Computed values

MAX-phase niobium gallium carbide, Au substituting for Nb (AuNb), doped with 25% gold by vdW-DF3-opt1 → mean density of states in a window of roughly ±0.4 eV centred on E$_F$ 0.457 states/eV per atom
TaW2S4Se2 (Cm) by r2SCAN+D3(BJ) → V/N 19.2 A^3/atom
ScZrPd4Ga2 (P-6m2), Ag substituting for Pd (next to 3 Ga, 4 Pd, 3 Sc and 1 Zr), 1 in 16 by PET-OMat-S (machine-learned potential) → ΔE$_{sub}$ 1.14 eV
Nb$_4$RhTa$_3$ (P4/mmm) by DFT (PBEsol) → bulk modulus B 206 GPa
InPt$_4$Sr$_2$Zn$_3$ (P$\bar{4}$m2), neutral Sr vacancy defect (VSr), simulation box of 30 atoms by r2SCAN meta-GGA → mean density of states in a window of roughly ±0.4 eV centred on E$_F$ 0.307 states/eV per atom
Ba2BiTaO6 (R-3), Pd substituting for Bi, 1 in 4 by optB88-vdW (remark: doubtful) → calculated largest energy gap near the Fermi level 1.845 eV [measured: Ba2BiTaO6 (R-3): band gap 3.2 eV (film, 40 nm, optical absorption)]
Ti5Te4 (I4/m) by TPSS → mean density of states in a window of roughly ±0.4 eV centred on E$_F$ 0.898 states/eV per atom
HfRh6Sb (P4/mmm), neutral C interstitial, 32-atom cell, from the pure elements by DFT-LDA (remark: doubtful: it includes the strain energy of another functional's geometry) → ΔE$_f$ -0.63 eV